Computed values

r2SCAN+rVV10 gives the (001) surface of Li2CdSiSe4 (I-42m) an electron affinity (semilocal DFT) of 2.52 eV and a semilocal ionisation potential IP = E_vac − EV of 4.83 eV.

r2SCAN+rVV10 predicts that Mg2P2Se6 (C2/m) has a barrier height for layer gliding of 1.32 meV Å⁻² and a sliding barrier ΔE_slide (larger value if there are two inequivalent gaps) of 1.32 meV Å⁻².

LDA gives CuAgAu2 (P4/mmm) a cell volume per atom of 15.0 Å^3/atom.

r2SCAN gives NbNi2Al5 (I4/mmm) a G-modulus of 98 GPa and an E of 240 GPa.

r2SCAN gives the (100) Ta4C3N surface (Pm-3m) a ΔE_H* (r2SCAN) of -0.35 eV, a ΔE_N* (r2SCAN) of -0.32 eV and an E_ads(H) − E_ads(N) (r2SCAN) of -0.02 eV.

r2SCAN predicts that Bi7CoGa16S32 (I4) has a ρ of 4.44 g/cm³ and a cohesive energy per atom of 3.56 eV per atom.

the study of adsorption in HSE06+D4 (starting from r2SCAN+rVV10's structures) predicts that the (100) FeSi-type RuGe surface has an oxygen adsorption energy E_ads at the HSE06-D4 level of 0.69 eV, a sulfur adsorption energy E_ads at the HSE06-D4 level of -1.40 eV and a HSE06+D4 adsorption energy difference (O minus S) of 2.09 eV.

r2SCAN predicts that Lu6TaBi2 (P-62m) has a formation energy per atom of -0.40 eV per atom.

r2SCAN predicts that the (11-20) Y4Zn3In surface (R-3m) (remark: on (11−20), N next to Y, H to Y and Zn) has a r2SCAN NH3* dissociation barrier of 0.94 eV, an adsorption energy ΔE_ads of NH3 dissociated into neighboring fragments, calculated with r2SCAN of -1.83 eV and a r2SCAN TS energy for NH3 dissociation relative to the gas-phase molecule and clean surface of -0.134 eV.

r2SCAN+U gives a neutral O-site vacancy (V_O) in Co3O4 (Fd-3m) (at the O-rich extreme) a formation enthalpy of 4.58 eV.

r2SCAN+rVV10 predicts that Cd2ZnTe3 (Cc) has a cell volume per atom of 32.3 Å^3/atom.

r2SCAN predicts that CrNi14Ge (P4/mmm) has a magnetic moment per atom of 0.31 μB per atom.

r2SCAN predicts that the (001) FeB-type ZrGe surface has a surface energy of 1.41 J/m^2.

G₀W₀@r2SCAN, before the exciton predicts that K2SnO3 (Pnma) has a calculated G0W0 band gap without excitonic effects of 4.92 eV.

r2SCAN predicts that Ca2Ta2O7 (Fd-3m) has a cell volume per atom of 12.9 Å^3/atom. Experimentally, Ca2Ta2O7 (Fd-3m) has a volume of 12.67 Å³/atom (diffraction).

r2SCAN+rVV10 gives CeCu4Al8 (I4/mmm) a formation energy per atom of -0.33 eV per atom.

r2SCAN gives CaScPd2 (P4/mmm) a G-modulus of 31 GPa and an E of 83 GPa.

G0W0 with spin-orbit coupling predicts that wurtzite InAs has a calculated bandgap of 0.52 eV. When InAs (wurtzite, P63mc) is measured, the band gap is 0.44 eV (nanostructure, 300 K, polarized photocurrent spectroscopy).

DD-r2SCANH with spin-orbit coupling gives LaSiO3F (P-62c) a calculated bandgap of 9.15 eV.

r2SCAN+rVV10 predicts that CrZn16Sn15Sb16As16 (P1) has a formation energy per atom of -0.14 eV per atom.

r2SCAN gives Mo16Ni31Rh (Fmm2) a G-modulus of 103 GPa and an E of 272 GPa.

r2SCANh predicts that Ti8O13 (R-3) has a formation energy per atom of -3.21 eV per atom.

r2SCAN gives the (101) Ta4Ga2C surface (Pbam) a vacuum work function of 3.82 eV.

r2SCAN (on a learned potential's structures, which DFT didn't relax again where its forces were small, with any size correction from that potential's own relaxations) predicts that petedunnite (CaZnSi2O6) (C2/c) has a migration energy Em of Cu_i along the easiest route of 0.15 eV.